Computed values

Within r2SCAN, ZnMg2O3 (P-3m1) (uniaxial [0001] strain of +1.6%) is found to have a mean atomic volume of 9.5 Å3/atom.
Within PBE, Ni2CoCrB4 (Pm) is found to have a ΔHf of -0.33 eV atom⁻¹.
Al2CuIr (P4/mmm) was studied in PBEsol, where its ΔHf equals -0.57 eV atom⁻¹.
Within MACE-MPA-0 (machine-learned potential), ZnBeS2 (P-6m2) is found to have a compression modulus of 70 GPa.
Within PET-MAD-S 1.6+D3(BJ) (machine-learned potential), ZnS (P63/mmc) (initially P63/mmc) is found to have a ΔHf of -0.78 eV atom⁻¹. In the lab, ZnS (F-43m) shows a formation enthalpy of -205.98 kJ/mol, or -1.0674 eV/atom (298 K, more stable of two crystalline forms).
SiS2-type BeI2 was studied in LDA (remark: without LO-TO splitting), where its top zone-centre optical mode equals 503 1/cm.
Within SevenNet-0 (machine-learned potential), fluorite-type CoSi2 (biaxially strained by -3% in the (001) plane, cell otherwise fixed) is found to have a lowest optical phonon frequency at Γ (imaginary shown as negative) of 273.2 1/cm.
Mo3GeSi5 (Cm) was studied in PET-OMat-S (machine-learned potential), where its compression modulus equals 194 GPa.
Ti (Im-3m) was studied in PET-OMat-S (machine-learned potential), where its mean atomic volume equals 17.2 Å3/atom. Experimentally, Ti (Im-3m) has a volume of 17.68 Å³/atom (298 K, diffraction).
Within PBEsol0, r-BN (R3m) is found to have a calculated smallest direct gap of 6.735 eV. Measurements on BN (hexagonal (h-BN), P63/mmc) find a smallest direct gap of 6.4 eV (film, 300 K, photocurrent spectroscopy).
Within PBEsol, Al2Ni4MoNb (P4/mmm) is found to have a near-Fermi-level density of states (DOS, window half-width ≈ 0.2 eV) of 0.605 states/eV per atom.
Within PBE, NbTaN2 (C2/m) is found to have a mean atomic volume of 10.9 Å3/atom.
Mn3Fe13 (P4/mmm) (+0.75% biaxial strain parallel to (001)) was studied in PBEsol, where its magnetic moment equals 1.89 Bohr magnetons per atom.
NbZrCN (P4mm) was studied in PBE, where its unit-cell parameter a equals 3.220 angstrom, its unit-cell edge length c equals 18.18 angstrom, its mass per unit volume equals 7.407 g/cc, its mean nearest-neighbour (NN) spacing equals 2.248 angstrom, its shortest bond length from Nb to its first coordination sphere equals 2.203 angstrom and its largest Nb–ligand distance in the first coordination shell equals 2.333 angstrom.
Within HSE06@PBE, AlLaO3 (Cmcm) is found to have a calculated smallest direct gap of 6.137 eV. As measured, AlLaO3 (perovskite, R-3c) has a band gap of 5.6 eV.
Within PBEsol, Ba2LaTaO6 (C2/m) (+1% biaxial strain in the (001) plane) is found to have a calculated smallest direct gap of 3.695 eV.
Within PBEsol, Ta3GeO8 (I-42m) (remark: doubtful) is found to have a near-Fermi-level density of states (DOS, window half-width ≈ 0.4 eV) of 0.333 states/eV per atom.
Within r2SCAN, D019 Al3Y (-1.2% biaxial strain parallel to (0001)) (remark: without LO-TO splitting) is found to have a top zone-centre optical mode of 337 1/cm.
GaAlPAs (P3m1) (+1% biaxial strain in the (0001) plane) was studied in LDA, where its electron effective mass equals 0.15 mₑ.
Al2SeS (R3m) (-1.2% biaxial strain parallel to (0001)) was studied in PBE+D4, where its orientationally averaged effective hole mass (harmonic average) equals 0.490 mₑ, its total energy per atom referenced to zero strain equals 2.654 meV/atom and its average in-plane stress (tensile positive) equals -1.608 GPa.
Al3Ga2InN6 (Cm) (-2.4% biaxial strain parallel to (010)) was studied in PBE, where its electron effective mass equals 0.23 mₑ.
cubic perovskite TiPbO3 (P = 4 GPa) was studied in PBE, where its unit-cell parameter a equals 3.938 angstrom, its mass per unit volume equals 8.241 g/cc, its mean nearest-neighbour (NN) spacing equals 2.132 angstrom, its shortest bond length from Pb to its first coordination sphere equals 2.785 angstrom, its largest Pb–ligand distance in the first coordination shell equals 2.785 angstrom and its change in cell volume equals -2.209 %. As measured, TiPbO3 (P4mm) at ambient pressure has a density of 7.9 g/cm³ (single crystal). As measured, TiPbO3 (cubic perovskite, Pm-3m) at ambient pressure has a = 3.964 Å (cubic phase).
ZrSe2 (P-3m1) was studied in PBE+D3(BJ), where its mass per unit volume equals 5.671 g/cc, its mean nearest-neighbour (NN) spacing equals 2.686 angstrom, its unit-cell parameter a equals 3.737 angstrom, its unit-cell edge length c equals 6.034 angstrom and its Zr-site bond length averaged over the 6 nearest neighbours equals 2.686 angstrom. When it is measured, the density is 5.48 g/cm³ (hexagonal) and a = 3.771, c = 6.129 Å.
Within PBEsol, Zr2SiN4 (Imma) (on the lattice of Ge2SiN4) is found to have a near-Fermi-level density of states (DOS, window half-width ≈ 0.4 eV) of 0.049 states/eV per atom.